cadmium metastannate in R-3c, no. 167, +2% (0001) biaxial strain, out-of-plane dimension fixed; HSE06 hybrid DFT; theoretical smallest direct gap 2.089 eV; median energy of the optical transitions 9.158 eV; vs observed: unstrained CdSnO3 (Pnma): optical gap = 3.0 eV (at an unstated temperature)
MgTaBi in P4/nmm, on the lattice of MgHfBi; PET-OMat-S (machine-learned potential); shear modulus (Hill average) 19.89 GPa; Young's modulus (Hill average) 52.49 GPa; elastic constant C11 92.53 GPa; elastic constant C12 76.58 GPa; elastic constant C13 27.43 GPa; elastic constant C33 47.02 GPa
copper(III) fluoride in C2/m, no. 12; rev-vdW-DF2; largest spin moment on one atom 1.029 μB; median energy of the optical transitions 2.712 eV
scandium(III) sulfide in Fddd, no. 70, +1.6% axial strain along [001] at fixed cross-section; DFT (PBEsol); hole mass (harmonic mean over directions) 0.481 m_e; energy relative to the unstrained cell 2.014 meV/atom; uniaxial stress, positive in tension 1.933 GPa
MnFe2Pt2Ni in P4/mmm; DFT (PBEsol) (remark: not the ground state); density of states within about 0.2 eV of the Fermi level 0.897 states/eV per atom; spin polarisation near the Fermi level -35.30 %; largest spin moment on one atom 3.393 μB
ZnGaSiN3 in Cc, no. 9; r2SCAN meta-GGA; lattice constant a 9.377 Å; lattice constant b 5.426 Å; lattice constant c 5.038 Å; density 5.317 g/cm³; mean distance to the nearest neighbour 1.810 Å; β of the conventional cell 90.03 °
Cu2HgSnSSe3 in Aem2, no. 39; DFT (PBEsol); density of states within about 0.4 eV of the Fermi level 0.178 states/eV per atom; energy relative to the Cm order 27.40 meV/atom
Zr2PbP in P63/mmc, no. 194; DFT (PBEsol); volume 21.2 Å³ per atom
Ba3Sn5 in Cmcm; r2SCAN meta-GGA; longest distance from Ba to its first shell of neighbours 3.939 Å
Ti4GeC2P in P-6m2, no. 187, +1% uniaxial strain parallel to [11-20]; r2SCAN meta-GGA; mean transverse strain -0.224 %
Zn3PbHg2S6 in P1; r²SCAN+SOC (remark: doubtful); hole mass (harmonic mean over directions) 1.227 m_e
Hf4Ti2SiGe3 in Amm2, no. 38, -1.2% uniaxial strain parallel to [100]; HSE06 hybrid DFT; volume 17.6 Å³ per atom
In5AlNAs5 in Cm, no. 8; r2SCAN meta-GGA; volume 24.9 Å³ per atom
Ba2MgUO6 in Fm-3m, no. 225; r2SCAN meta-GGA; lattice constant a 8.391 Å; density 7.117 g/cm³; mean distance to the nearest neighbour 2.262 Å; shortest distance from Ba to its first shell of neighbours 2.967 Å; longest distance from Ba to its first shell of neighbours 2.967 Å; vs observed: a = 8.379 Å
In5GaN2As4 in Cm, no. 8, (010) plane strained biaxially by -1%; DFT (PBEsol); theoretical band gap 0.00 eV
KInS2 in Pna21, no. 33, (100) plane strained biaxially by +2%; revPBE0; theoretical band gap 3.78 eV
MgCdZn4O6 in P3m1, no. 156; HSE06 hybrid DFT; density 5.398 g/cm³; mean distance to the nearest neighbour 1.988 Å; lattice constant a 3.283 Å; lattice constant c 16.28 Å; mean distance from the O site to its 4 nearest neighbours 2.022 Å
PtCu in Cmmm, no. 65; DFT (PBEsol); formation energy -0.10 eV per atom
Pd4Ni4Pt in I4/mmm, no. 139; HSE12s (remark: doubtful: the cells may be in different spin or electronic states, so their differences needn't come from the stated change); magnetic moment 0.72 μB per atom
gallium selenide in Pnnm, no. 58; GW (G0W0@r²SCAN); onset of strong absorption (10 per μm) 2.578 eV; reflectance at 589 nm 34.09 %; refractive index at 589 nm 3.806; extinction coefficient at 589 nm 0.000; refractive index at 193 nm 1.752; extinction coefficient at 193 nm 2.526; vs observed: GaSe (phase not stated): refractive index = 3 (at 514 nm, coarsely rounded value)
Ta3Co in Cmcm, no. 63; PET-OMat-S (machine-learned potential); shear modulus (Hill average) 38.23 GPa; Young's modulus (Hill average) 107.6 GPa; Poisson's ratio (Hill average) 0.407; longitudinal speed of sound in a polycrystal 3.985 km/s; transverse speed of sound in a polycrystal 1.579 km/s; elastic Debye temperature 210.1 K
ilmenite cadmium titanate in R-3, no. 148; r2SCAN meta-GGA; theoretical smallest direct gap 3.570 eV; vs observed: CdTiO3 (R-3): band gap = 4.0 eV (film, 151.04 nm, UV-Vis transmission)
Hf2ZrTiO8 in C2/m, no. 12; r2SCAN meta-GGA; theoretical smallest direct gap 2.948 eV
SnZrSe3Te in Pm, no. 6; DFT-LDA; density of states within about 0.2 eV of the Fermi level 0.198 states/eV per atom
Sn2HfS6, 2D form; MACE-MPA-0 (machine-learned potential) (remark: without LO-TO splitting); highest zone-center phonon 310 cm⁻¹
NpNi2Pb2 in I4/mmm, no. 139; r2SCAN meta-GGA; formation energy 0.03 eV per atom
Hf2Ta2S5Se3 in P3m1, no. 156; rev-vdW-DF2; density of states within about 0.4 eV of the Fermi level 0.353 states/eV per atom
barium nickelate in P63mc, no. 186, (0001) plane strained biaxially by +1.5%; DFT (PBEsol); lattice constant a 5.692 Å; lattice constant c 4.772 Å; density 6.053 g/cm³; mean distance to the nearest neighbour 2.069 Å; shortest distance from Ni to its first shell of neighbours 1.871 Å; longest distance from Ni to its first shell of neighbours 1.874 Å; vs observed: unstrained BaNiO3 (P63mc): a = 5.631, c = 4.808 Å (diffraction)
LiYbAg2P2 in P-3m1; r2SCAN meta-GGA; density of states within about 0.2 eV of the Fermi level 0.967 states/eV per atom; shear modulus (Hill average) 31.92 GPa; Young's modulus (Hill average) 84.01 GPa; elastic constant C11 154.7 GPa; elastic constant C12 64.40 GPa; elastic constant C13 39.11 GPa
Ag2HgSnSe3Te in Cm, no. 8; DFT (PBEsol); bulk modulus 49 GPa
Li2HgGeS3Se in Cc, no. 9; DFT (PBEsol); volume 22.2 Å³ per atom
Cr5NiTe8 in P2/m, no. 10; DFT (PBEsol); shortest distance from Ni to its first shell of neighbours 2.645 Å; longest distance from Ni to its first shell of neighbours 2.939 Å